DFT results

According to DFT-r2SCAN, AgIn3P2Te2 (P-4m2) has a formation energy per atom of -0.35 eV per atom.

According to DFT-r2SCAN, Hf5Se (C2/m) has a formation energy per atom of -0.20 eV per atom.

At the DFT-r2SCAN level, SrSi6N8 (Imm2) shows a formation energy per atom of -1.29 eV per atom.

At the DFT-r2SCAN level, Ti6AuZn (Fm-3m) shows a formation energy per atom of -0.18 eV per atom.

According to DFT-r2SCAN, orthorhombic zinc tin nitride (Pna2_1) has a formation energy per atom of -0.09 eV per atom.

At the DFT-HSE06 level, Na2CdGeS4 (Pmn21) shows a formation energy per atom of -0.88 eV per atom.

According to r2SCAN+rVV10, NaCuTe (P4/nmm) has a formation energy per atom of -0.57 eV per atom.

At the r2SCAN+rVV10 level, Nb5In2 (I4/mmm) shows a formation energy per atom of -0.08 eV per atom.

At the DFT-r2SCAN level, Ba4Al5 (P63/mmc) shows a formation energy per atom of -0.30 eV per atom.

At the DFT-r2SCAN level, DyHfF7 (P2_1) shows a formation energy per atom of -4.27 eV per atom.

At the DFT-r2SCAN level, AgCu24Ti3Mo4Se32 (I-42m) shows a formation energy per atom of -0.46 eV per atom.

At the revTPSS level, Mg2Pt6B (P4/mmm) shows a formation energy per atom of -0.53 eV per atom.

According to DFT-r2SCAN, BeSiP2 (I-42d) has a formation energy per atom of -0.45 eV per atom.

According to r2SCAN+rVV10, Mg3Pd4Si (P4/mmm) has a formation energy per atom of -0.62 eV per atom.

At the DFT-HSE06 level, Ag2ZnIn2S5 (C2) shows a formation energy per atom of -0.62 eV per atom.

According to revTPSS, ZrMnB4 (Pbam) has a formation energy per atom of -0.80 eV per atom.

At the DFT-r2SCAN level, Rb2LiGaF6 (R-3m) shows a formation energy per atom of -3.10 eV per atom.

At the DFT-PBEsol level, Zr6CoAs2 (P-62m) shows a formation energy per atom of -0.80 eV per atom.

According to r2SCAN+U, SrCu23O24 (P-1) has a formation energy per atom of -0.88 eV per atom.

According to r2SCAN+U, AlMoO4 (Cmmm) has a formation energy per atom of -2.55 eV per atom.

According to r2SCAN+rVV10, Mg2CdTeSe2 (P3m1) has a formation energy per atom of -1.09 eV per atom.

According to DFT-HSE06, MgTe (F-43m) has a formation energy per atom of -1.04 eV per atom. As measured, MgTe (P63mc) has a formation enthalpy of -208 kJ/mol (powder, tabulated experimental enthalpy).

At the DFT-r2SCAN level, Er3Fe4Ge4 (Immm) shows a formation energy per atom of -0.53 eV per atom.

According to DFT-r2SCAN, RaPtSi3 (I4mm) has a formation energy per atom of -0.51 eV per atom.